DFT results

At the BLYP+D3(BJ) level, 2H-SnS2 (P-3m1) (-0.8% biaxial strain in the (0001) plane) (remark: doubtful: it relaxed to a cell whose proportions differ from the given one's by over 8%) shows a volume of 22.3 Å³ per atom.
At the DFT (PBEsol) level, CdMnTe$_{2}$ (P3m1, trigonal) (remark: not the ground state) shows a largest spin moment on one atom of 4.382 μB and a hole mass (harmonic mean over directions) of 0.186 m_e.
According to PET-OMAD-S (machine-learned potential), CsSnBrI$_{2}$ perovskite (P4/mmm, tetragonal) ((001) biaxial strain, ε = -1.5%) has an energy relative to the unstrained cell of 2.978 meV/atom and a mean in-plane stress, positive in tension of -0.769 GPa.
At the DFT (PBE) level, ordered Al$_{0.5}$Ga$_{0.5}$P (P-4m2, tetragonal) shows an elastic constant C13 of 56.61 GPa, an elastic constant C33 of 124.2 GPa, an elastic constant C44 of 62.31 GPa, a Poisson's ratio (Hill average) of 0.244, a Vickers hardness (empirical estimate) of 7.415 GPa and a longitudinal speed of sound in a polycrystal of 6.778 km/s.
According to WC, Sn$_{2}$BiNbO$_{6}$ (Amm2, orthorhombic) (remark: doubtful) has an electron effective mass of 1.17 electron masses.
According to r2SCAN meta-GGA, NaCrO2 (C2/m) has a hole mass (harmonic mean over directions) of 2.538 m_e and a largest spin moment on one atom of 2.841 μB.
At the DFT (PBE) level, CdZn4SSe4 (Imm2) (+2.4% shear strain between [001] and [100]) shows a hole mass (harmonic mean over directions) of 0.252 m_e.
According to revTPSS, Li$_{2}$SrSiO$_{4}$ (P3$_{1}$21, trigonal) (remark: doubtful: it includes the strain energy of another functional's geometry) has a formation energy of -2.73 eV per atom.
According to HSE06 hybrid DFT, ZrGeO$_{4}$ (C2/m, monoclinic) has a theoretical smallest direct gap of 5.607 eV.
According to DFT (PBEsol), Mn$_{2}$PtGa (Pmmm, orthorhombic) (ε_[010] = +2%, uniaxial) has a longest distance from Mn to its first shell of neighbours of 2.733 Å and a mean transverse strain of -0.668 %.
At the SevenNet-0 (machine-learned potential) level, MgSiO$_{3}$ ilmenite shows a volume of 9.1 Å³ per atom. In the lab, it shows a volume of 8.75 Å³/atom (diffraction).
At the DFT (PBEsol) level, Zr$_{3}$Nb$_{3}$C$_{4}$ (P3m1, trigonal) shows a formation energy of -0.58 eV per atom.
According to MACE-MPA-0 (machine-learned potential), Pb$_{2}$SnSe$_{3}$ (P-3m1, trigonal) (remark: without LO-TO splitting) has a highest zone-center phonon of 162 cm⁻¹.
According to MACE-MPA-0 (machine-learned potential), Cd6S5Se (P-3m1) has a bulk modulus of 68 GPa.
At the DFT (PBEsol) level, a free-standing 2D crystal of MoSe$_{2}$ shows a lowest optical phonon at the zone centre (negative if imaginary) of 168.0 cm⁻¹.
At the WC level, MnFeCoNi (Pmm2, orthorhombic) (remark: doubtful: it includes the strain energy of another functional's geometry) shows a formation energy of 0.02 eV per atom.
At the r2SCAN meta-GGA level, PtAuIn$_{2}$Ge$_{2}$ (R-3m, rhombohedral) shows a density of states within about 0.2 eV of the Fermi level of 0.376 states/eV per atom.
According to rSCAN, AlB2-type ZrB$_{2}$ has a volume of 10.2 Å³ per atom. In the lab, it shows a volume of 10.18 Å³/atom (diffraction).
At the DFT (PBE) level, HfSi$_{2}$O$_{6}$ (C2, monoclinic) ((001) biaxial strain, ε = +1.6%) shows a lattice constant a of 10.06 Å, a lattice constant b of 5.092 Å, a lattice constant c of 5.834 Å, a density of 3.676 g/cm³, a mean distance to the nearest neighbour of 1.668 Å and a shortest distance from Si to its first shell of neighbours of 1.631 Å.
At the DFT (PBE) level, a free-standing 2D crystal of FeTe shows a largest spin moment on one atom of 1.899 μB.
According to r2SCAN+rVV10, a free-standing 2D crystal of NbZrS$_{2}$Te$_{2}$ (+2.4% in-plane biaxial strain) has a density of states within about 0.2 eV of the Fermi level of 0.585 states/eV per atom.
According to rSCAN, a free-standing 2D crystal of InBr$_{3}$ has an electron effective mass of 0.68 electron masses.
At the DFT (PBE) level, ordered Cs$_{0.5}$Rb$_{0.5}$I (P-3m1, trigonal) shows a hole mass (harmonic mean over directions) of 1.333 m_e, a shear modulus (Hill average) of 5.84 GPa, a Young's modulus (Hill average) of 15.07 GPa, an elastic constant C11 of 19.17 GPa and an elastic constant C12 of 9.62 GPa.
At the PET-OMat-S (machine-learned potential) level, MnGa2O4 (Fd-3m) shows a bulk modulus of 157 GPa.
At the PET-OMat-S (machine-learned potential) level, YScB$_{2}$O$_{6}$ (R-3, rhombohedral) ((0001) biaxial strain, ε = +1%) shows a volume of 11.3 Å³ per atom.
At the DFT (PBE) level, trigonal TaV2MoCN3 (P3m1) (under biaxial strain of +1.2% in the (0001) plane) shows a density of states at the Fermi level of 0.290 states/eV per atom, an energy relative to the unstrained cell of 5.607 meV/atom and a mean in-plane stress, positive in tension of 7.506 GPa.
At the DFT (PBEsol) level, H$_{2}$HgSiO$_{4}$ (Pmc2$_{1}$, orthorhombic) shows a volume of 8.9 Å³ per atom.
According to LAK, NiSi (P63/mmc) has a theoretical band gap of 0.00 eV. Experiment gives NiSi (Pnma) a band gap of 0 eV (metallic, no gap).
According to DFT (PBEsol), Ge$_{2}$Sc$_{2}$STe$_{4}$ (Cm, monoclinic) has a volume of 26.7 Å³ per atom.
According to DFT (PBE), Fe$_{2}$PCl (P4mm, tetragonal) (remark: doubtful: it includes the strain energy of another functional's geometry) has a formation energy of -0.05 eV per atom.
According to PBE+D3(BJ), MoReS$_{2}$Se$_{2}$ (R3m, rhombohedral) has a volume of 18.3 Å³ per atom.
According to DFT (PBEsol), Na$_{2}$TaOsO$_{6}$ (R-3, rhombohedral) has a volume of 11.6 Å³ per atom.